RbCu4S3 (P4/mmm): calculated and measured properties

Density
- calculated, PBEsol: 5.222 g/cm³
- calculated, PBE: 4.851 g/cm³
- calculated, r2SCAN: 5.04 g/cm³
- measured: 4.975 g/cm³ (tetragonal, X-ray density)

Lattice constant a
- calculated, PBE: 3.941 Å
- calculated, r2SCAN: 3.894 Å
- calculated, PBEsol: 3.847 Å
- measured: 3.928 Å (KCu4S3 type, single crystal, X-ray diffraction)
- measured: 3.92 Å

Lattice constant c
- calculated, r2SCAN: 9.465 Å
- calculated, PBE: 9.547 Å
- calculated, PBEsol: 9.359 Å
- measured: 9.43 Å (KCu4S3 type, single crystal, X-ray diffraction)